Crystal  Space group  Case  Functional  Remark  Result  measured
SnIn2STe2  P3m1, #156  -  PET-MAD-S 1.6 (machine-learned potential)  -  volume 29 Å³ per atom  -
SrCrSi4O10  P4/ncc  -  PBEsol  -  density 3.157 g/cm³; mean distance to the nearest neighbour 1.690 Å; lattice constant a 7.441 Å; lattice constant c 15.65 Å; mean distance from the Sr site to its 4 nearest neighbours 2.507 Å  a = 7.456, c = 15.541 Å (diffraction)
CoIrRu4  P3m1, #156  -2.4% uniaxial strain along [11-20]  LDA  -  theoretical band gap 0.0 eV  -
UNi5Al2  I4/mmm  -  PBEsol  -  net magnetic moment 0.1 μB per atom  -
La6Sb3PSe2  C2/m, #12  -  r²SCAN  -  mean distance from the Sb site to its 6 nearest neighbours 3.220 Å  -
Y4CoIrPd  P2/m  -  SevenNet-l3i5 (machine-learned potential)  -  bulk modulus 75 GPa  -
Ga2Co5Mn  I4/mmm, #139  +1% biaxial strain in the (110) plane  PBEsol+DMFT  -  largest lasting moment of a d shell in the paramagnet 3.275 μB; largest instantaneous moment of a d shell 3.500 μB  -
Mg2Pt3Fe  P4/mmm, #123  -  HSE06  -  density of states within about 0.2 eV of the Fermi level 0.388 states/eV per atom; spin polarisation near the Fermi level -35.82 %; largest spin moment on one atom 3.701 μB  -
Cr2Ge4SeTe5  C2/m, #12  -  PBEsol  -  density 6.550 g/cm³; mean distance to the nearest neighbour 2.799 Å; lattice constant a 13.45 Å; lattice constant b 4.060 Å; lattice constant c 11.44 Å; β of the conventional cell 115.5 °  -
ScPtNiGa  P63mc  -  HSE06  doubtful: it includes the strain energy of another functional's geometry  formation energy -0.9 eV per atom  -
Mg2CuAs2O8  P-1  -  PBEsol  -  volume 12 Å³ per atom  -
RuSe4  C2/m  -  r²SCAN  -  formation energy -0.2 eV per atom  -
SiGe  P-6m2  +1.5% biaxial strain in the (10-10) plane  PET-MAD-S 1.6 (machine-learned potential)  -  lowest optical phonon at the zone centre (negative if imaginary) 66.18 cm⁻¹  -
Sn2Ta2NiCo6  P3m1, #156  -  MACE-MPA-0 (machine-learned potential)  without LO-TO splitting  highest zone-center phonon frequency 286 cm⁻¹  -
Ga2NiHf6  P-62m, #189  -1% uniaxial strain along [0001]  r²SCAN  -  volume 19 Å³ per atom  -
Sn4CaSe5  R-3m, #166  +1.2% shear strain between [0001] and [11-20]  r²SCAN  -  energy relative to the unstrained cell 0.559 meV/atom; shear stress 0.546 GPa  -
Sn4Ni3  C2/m, #12  -  PBEsol  -  formation energy -0.3 eV per atom  formation enthalpy = -168 kJ/mol (solution calorimetry in liquid tin)
Ti2S3  R-3, #148  -1.5% uniaxial strain along [11-20]  r²SCAN  -  mean transverse strain 0.345 %  -
Ni2Sc7Te2  Imm2, #44  +3% uniaxial strain along [100]  AM05  -  density of states within about 0.4 eV of the Fermi level 1.015 states/eV per atom  -
Sn3GeTe4  P2/c, #13  +1.5% uniaxial strain along [001]  r²SCAN  -  theoretical band gap 0.2 eV  -
ZrTaHf  P4/nmm, #129  -  vdW-DF3-opt2  doubtful: it includes the strain energy of another functional's geometry  energy relative to the P3m1 structure 15.11 meV/atom  -
Pb4SSeTe2  Imma, #74  Imma order with 62% unlike pairs  PBEsol  -  formation energy -0.4 eV per atom  -
C2H4N2S2  P21/c, #14  at 2 GPa  HSE06+D3(BJ)  -  volume 11 Å³ per atom  -
ScFe6Ge4  R-3m  spins parallel  SOGGA  -  theoretical band gap 0.0 eV  -